Simulation summary

compound, symmetry, case, functional, remark, result, experiment
MoSiSb, I4mm, -, LDA, -, N(E) within ~0.2 eV of EF 0.471 states/eV per atom; average electron speed at the Fermi level 6.465 10⁵ m/s, -
3R-tungsten disulfide, -, 1.5 GPa, GFN1-xTB (tight binding), -, mean atomic volume 16.5 Å3/atom, WS2 (R3m) at ambient pressure: volume 17.74 Å³/atom (diffraction)
HfYSb, P4/nmm, -, vdW-DF3-opt1, -, computed band gap 0.00 eV, -
ordered Na1.25Li0.75O, P-43m, -, PBEsol+D3(BJ), -, mean atomic volume 11.6 Å3/atom, -
Ga3MgSr, I-4m2, -, PBEsol, -, mean atomic volume 21.6 Å3/atom, -
titanite-type CaGe2O5, C2/c, "-3% uniaxial strain along [010], other dimensions held", HSE06, -, computed minimum direct energy gap 4.987 eV, -
ordered MoS1.5Se0.5, Pm, -, r2SCAN+rVV10, -, enthalpy of formation -0.99 eV atom⁻¹, -
IrMo2Si3, P4/mmm, "(110) biaxial strain, ε = +2%", PET-OMat-S (machine-learned potential), -, lowest optical phonon frequency at Γ (imaginary shown as negative) -31.63 cm⁻¹, -
Zr2S, P63/mmc, +0.75% uniaxial strain parallel to [0001], r2SCAN, -, a 3.439 Å; c 12.01 Å; density 5.790 g/cm3; average nearest-neighbor distance 2.659 Å; minimum first-shell coordination distance d_min of Zr 2.659 Å; distance from zirconium to the furthest atom in its first coordination sphere 2.659 Å, -
Ru2LuGeSi, Fmm2, -, rev-vdW-DF2, -, N(E) within ~0.4 eV of EF 0.505 states/eV per atom, -
AlPt5Si, P4/mmm, -, HSE06, -, mean atomic volume 15.0 Å3/atom, -
tetragonal strontium titanate, I4/mcm, -1% uniaxial strain parallel to [100], rigid-ion Morse (force field), -, mean atomic volume 12.0 Å3/atom, unstrained SrTiO3 (I4/mcm): volume 11.84 Å³/atom (diffraction)
NiFe2W, P4/mmm, -, PET-OMat-S (machine-learned potential), -, lowest optical phonon frequency at Γ (imaginary shown as negative) 146.2 cm⁻¹, -
PNS, I212121, -, r2SCAN, -, "lowest optical phonon frequency at Γ (imaginary shown as negative) 108.6 cm⁻¹; orientationally averaged electronic relative permittivity εr,∞ 4.803; mean long-wavelength refractive index 2.192", -
Hg3Zn2S5, R3m, -, PBEsol, without LO-TO splitting, highest optical phonon frequency at Γ 329 cm⁻¹, -
Ag2MgGeSSe3, Cm, -, MACE-MPA-0 (machine-learned potential), -, lowest optical phonon frequency at Γ (imaginary shown as negative) 39.16 cm⁻¹, -
BaSiO3, R-3m, +2.4% biaxial strain in the (11-20) plane, r2SCAN, without LO-TO splitting, highest optical phonon frequency at Γ 767 cm⁻¹, -
AgMgBaGe2, I-4m2, -, LDA, -, N(E) within ~0.2 eV of EF 0.274 states/eV per atom, -
PbAg2SrCl6, R-3, 3 GPa, evGW0@r2SCAN, -, computed minimum direct energy gap 5.523 eV, -
magnesium metastannate, P21/m, "-2.4% [010] uniaxial strain, lateral dimensions fixed", HSE06, -, lowest optical phonon frequency at Γ (imaginary shown as negative) 95.45 cm⁻¹, -
LaNaTe2, R-3m, -, PBEsol, -, C13 19.01 GPa; C33 36.15 GPa; C44 16.03 GPa; ν_VRH 0.265; vL (polycrystal) 3.125 km s⁻¹; transverse sound velocity vt of the polycrystalline aggregate 1.767 km s⁻¹, -
ordered Sr0.5Ca0.5BiO3, R3, "(10-10) biaxial strain, ε = -0.75%", revPBE0, -, "computed minimum direct energy gap 4.415 eV; strain-induced change in total energy 0.693 meV/atom; average in-plane normal stress (+ tensile, − compressive) -0.960 GPa", -
Ni2ZrSi2, I4/mmm, "(001) biaxial strain, ε = +2.4%", PBEsol, -, mean atomic volume 13.7 Å3/atom, unstrained Ni2ZrSi2 (I4/mmm): volume 13.61 Å³/atom (diffraction)
CdSn, Pm-3m, -, HSE06, -, N(E) within ~0.2 eV of EF 0.424 states/eV per atom, -
AlAgMg2Ba, I4mm, -, r2SCAN, -, "N(E) within ~0.2 eV of EF 0.649 states/eV per atom; isotropically averaged Drude plasma energy 3.776 eV; bare in-plane plasma frequency ωp,ab 3.352 eV; ωp ∥ c 4.504 eV; ρ0λ averaged over transport directions 20.90 10⁻¹⁶ Ω m²; ρ0λ within the basal plane 22.74 10⁻¹⁶ Ω m²", -
MoScN3, Ama2, -, PBEsol, doubtful, "orientationally averaged electronic relative permittivity εr,∞ 10.17; mean long-wavelength refractive index 3.189", -
HIrSSe, R3m, -, vdW-DF2, without LO-TO splitting, highest optical phonon frequency at Γ 2225 cm⁻¹, -
AgIrRu2, Pmmm, -, PBEsol, -, bulk modulus B 248 GPa, -
Al2SeSCl2, P-1, -, rVV10, -, computed band gap 3.32 eV, -
Zn2RhCa, R3m, in the CaAgZn2 lattice, r2SCAN+SOC, -, N(E) within ~0.2 eV of EF 0.522 states/eV per atom; average electron speed at the Fermi level 4.779 10⁵ m/s, -
Si2SnGe, Cc, +1% uniaxial strain along [001], PBEsol, -, mean atomic volume 23.9 Å3/atom, -
Sc2CoAg, P4/mmm, at 1.5 GPa, LDA, -, N(E) within ~0.2 eV of EF 0.783 states/eV per atom; average electron speed at the Fermi level 3.759 10⁵ m/s; spin polarisation of the electronic states near the Fermi level -1.48 %; max. atomic spin moment ms 0.312 Bohr magnetons, -